DFT results

We ran PET-OMAD-S (machine-learned potential) on ordered Sn₀.₆Si₀.₄ (space group Imm2) and found that its V/N is 28.2 A^3/atom.
We ran PET-OMAD-S (machine-learned potential) on Mo₂PdIr₅ (space group Amm2) and found that its shear modulus (VRH average) is 154.4 GPa, its E_Hill is 401.9 GPa, its highest Γ-point phonon frequency of the simulation cell is 249.1 cm^-1, its enthalpy of mixing ΔH_mix from the P63/mmc end members MoIr₃ and MoPd₃ is 35.62 meV per atom, its Voigt-Reuss-Hill Poisson ratio ν_VRH is 0.301 and its polycrystalline P-wave velocity is 5.438 km/s.
We ran MS2 on RbNaS (space group P6̄m2) and found that its V/N is 29.6 A^3/atom. In experiments on RbNaS (P4/nmm), the volume is 27.78 Å³/atom (diffraction).
We ran r²SCAN on Sn₂ZrSe₆ (space group R3̄) and found that its calculated minimum direct band gap is 0.705 eV.
We ran PBEsol on Ga6P2As3Sb (space group Pmm2) and found that its enthalpy of formation is -0.29 eV/atom.
When ordered Ga₀.₄Al₀.₂In₀.₄As (space group R3m) is calculated with r2SCAN+SOC, the enthalpy of formation is -0.44 eV/atom.
When TaNbCu3Ru3 (space group P4mm) (on the lattice of TaNbCu3Al3) is calculated with HSE06, the D(E) averaged from about 0.2 eV below to about 0.2 eV above E_F is 0.504 states/eV per atom.
We ran DD-r2SCANH on RbBTiO₄ (space group F4̄3m) and found that its calculated minimum direct band gap is 7.481 eV.
When SnCu (space group Cmcm) is calculated with r²SCAN, the electron-phonon resistivity at 300 K is 8.2 uOhm cm.
We ran PBEsol on V₃Mo₂Ru (space group P4/mmm) and found that its basal-plane ρλ is 6.898 10⁻¹⁶ Ω m², its c-axis resistivity scaling figure of merit (ρ_0λ) is 8.067 10⁻¹⁶ Ω m², its Voigt-Reuss-Hill Poisson ratio ν_VRH is 0.340, its polycrystalline P-wave velocity is 6.467 km/s, its transverse elastic wave velocity in the polycrystal is 3.183 km/s and its elastic Debye temperature θ_D is 444.4 K.
We ran r²SCAN on Sr₂CAs₂ClBr (space group Cm) (uniaxial strain ∥ [010]: -1%) and found that its lowest q = 0 optical phonon frequency ν_opt (minus sign if imaginary) is 38.71 cm^-1.
We ran r²SCAN on TaMoAsP (space group Imm2) (at the lattice parameters of TaNbAsP) and found that its calculated E_g is 0.00 eV.
When BSH (space group P2₁/m) is calculated with vdW-DF3-opt1, the enthalpy of formation is -0.30 eV/atom.
When TaNbCuNi (space group P4mm) is calculated with PBEsol, the V/N is 14.4 A^3/atom.
We ran rVV10 on ordered In₀.₅Ga₀.₅S₀.₅Se₀.₅ (space group C2/m) (remark: without LO-TO splitting) and found that its highest phonon wavenumber at q = 0 (without LO–TO splitting) is 286 cm^-1.
We ran r²SCAN on InGa4Sb5 (space group R3m) (-1.2% biaxial strain in the (0001) plane) and found that its ε_zz (z normal to the (0001) plane) is 0.569 %.